First-principles data

- AgPt₁₆Y₁₅P₁₆ (Fmm2): DFT (r2SCAN) formation energy -1.44 eV per atom
- ordered GeTe₀.₅Se₀.₅ (Cm), NSP calculation: DFT (r2SCAN) average volume per atom 25.9 A^3/atom
- WNbO₅ (P1̄): r2SCAN+U G 77 GPa, tensile modulus 189 GPa
- K2Si4O9 (P-1): DD-r2SCANH difference between the lowest direct and fundamental band gaps (E_dir − E_g) in DD-r2SCANH 0.09 eV
- HgMg₂Se₃ (I4̄m2): r2SCAN+rVV10 magnetic moment per atom 0.00 Bohr magnetons per atom
- monoclinic FeAsO4 (P21/c): r2SCAN+rVV10 average volume per atom 12.3 A^3/atom; vs experiment: volume 12.36 Å³/atom (diffraction)
- Nb₃B₂(201) slab (P4/mbm): DFT (r2SCAN) adsorption energy of the undissociated H₂O molecule with the r²SCAN meta-GGA -0.97 eV
- In₂ZnGeN₄ (I4̄2m): r2SCAN, harmonic softest optical mode frequency at the Γ point (r2SCAN, negative for an unstable mode) 141 cm⁻¹, highest optical phonon frequency at the Gamma point calculated with r2SCAN without LO/TO splitting 698 cm⁻¹, lowest cell-doubling phonon frequency (r2SCAN, negative if imaginary) 87 cm⁻¹, largest-magnitude imaginary frequency in the r2SCAN phonon spectrum (shown as negative, 0 if none) 0 cm⁻¹, highest lattice vibrational frequency from the r2SCAN meta-GGA 717 cm⁻¹, phonon DOS centroid (r2SCAN) 369 cm⁻¹
- MnIr3Al4 (Pmmm): DFT (r2SCAN) mean energy for a set of vacant lattice sites 0.56 eV
- GaPSe₂S₂(001) slab (P222): r2SCAN+rVV10 depth of the conduction band minimum below the vacuum level in semilocal DFT 3.83 eV, semi-local DFT ionization potential (IP) 5.68 eV
- HgAg₂Se₂ (P2₁/c): hybrid DFT (HSE06) theoretical band gap 0.88 eV
- ZrSr₄O₆(112̄0) slab (R3̄c): DFT (r2SCAN) adsorption energy of the undissociated CH₄ molecule with the r²SCAN meta-GGA -0.20 eV